Calculated properties

formula; symmetry; case; functional; remark; result; experimental value
W2PN(0001); P-6m2, hexagonal; -; r2SCAN; -; surface energy γ 1.7 J m⁻²; -
Zn2SeS; R3m, rhombohedral; -; r2SCAN; -; net magnetization 0.0 Bohr magnetons per atom; -
NbKS2; P63/mmc, hexagonal; -; r2SCAN+rVV10; -; volume per atom 20 Å^3/atom; volume = 19.65 Å³/atom (diffraction)
Ga2MgTe4; Pc, monoclinic; -; HSE06; -; calculated minimum direct energy gap 2.32 eV; -
InAgSr2P2H2; Pccm, orthorhombic; -; r2SCAN; -; calculated E_gap 1.5 eV; -
Zn4MgTe5; I-4, tetragonal; -; HSEsol; -; "high-frequency dielectric constant 6.90; lowest optical phonon frequency at Γ 62 cm⁻¹; top of the phonon spectrum at Γ with the LO–TO correction applied 271 cm⁻¹"; -
Sr2Br3F13(11-2); P-1, triclinic; -; r2SCAN; -; surface energy γ 0.1 J m⁻²; -
B3N2; I-43d, cubic; -; r2SCAN with independent particles and HSE06's gap; -; "variation of the optical absorption onset with polarisation 0.00 eV; high-frequency dielectric constant ε∞ in the independent-particle approximation 4.67; theoretical maximum solar cell efficiency for a film 500 nm thick 6.8 %; abs. coeff. (589 nm) 0.00 per μm"; -
PaLiO3(010); Cmcm, orthorhombic; -; r2SCAN; -; VBM depth below vacuum 5.0 eV; -
Zn3Ag(100); Pmmn, orthorhombic; -; r2SCAN; -; surface energy γ 0.9 J m⁻²; -
TiHfO4; P2/c, monoclinic; -; r2SCAN; -; volume per atom 11 Å^3/atom; -
TaLuP2(20-21); P63/mmc, hexagonal; -; r2SCAN; -; surface energy γ 1.7 J m⁻²; -
Ir2ZrY4; C2/c, monoclinic; -; r2SCAN; -; bulk modulus K 75 GPa; -
Sb3AsO6; P21, monoclinic; -; r2SCAN+rVV10; -; "D_calc 5.33 g/cc; decomposition energy (negative if stable) 18 meV/atom; E_coh per atom 4.26 eV per atom"; -
RuFePb2O6; R3, rhombohedral; -; HSE06; -; volume per atom 12 Å^3/atom; -
ScNb3O6; P6322; -; r2SCANh; without LO-TO splitting; highest-frequency Γ mode without LO–TO splitting 726 cm⁻¹; -
VS(11-20); P63/mmc, hexagonal; -; r2SCAN; -; surface energy γ 1.3 J m⁻²; -
Sn5AlYCa2Sr3O18; P3, trigonal; -; HSE06; -; calculated E_gap 4.4 eV; -
sillimanite (Al2SiO5); -; temperature: 600; Boltzmann equation in r2SCAN; -; "average κL (r2SCAN, 600 K) 8.6 W m-1 K-1; lattice thermal conductivity along the least conductive direction at 600 K (BTE, r2SCAN) 6.11 W m-1 K-1; κL anisotropy (max/min) at 600 K from the r²SCAN phonon BTE 2.17; average phonon linewidth-to-frequency ratio at 600 K from the Boltzmann transport equation with r2SCAN 2.04 %; off-diagonal share of the lattice thermal conductivity at 600 K from r2SCAN Boltzmann transport 14.60 %"; -
Al2Zr3SiC5; P63mc, hexagonal; -; r2SCAN+rVV10, from the optical spectrum; -; Drude plasma frequency 3.15 eV; -
Be4Si3P2Se3(001); P-4m2, tetragonal; -; r2SCAN; may be polar; surface energy γ 2.4 J m⁻²; -
LiMoAsO4F2; P21212; -; r2SCAN; -; electronic dielectric permittivity εel (r2SCAN meta-GGA) 4.10; -
Ba2Hf2Ge3O12; I41/acd; -; r2SCAN; -; "phonon MFP at 50% of cumulative κL at room temperature from the Boltzmann transport equation with r2SCAN 81.2 nm; four-phonon contribution to the total scattering rate of heat-carrying phonons at room temperature (BTE, r2SCAN) 9.2 %"; -
SnAs2(010); Pnnm, orthorhombic; -; r2SCAN; -; vacuum work function 4.7 eV; -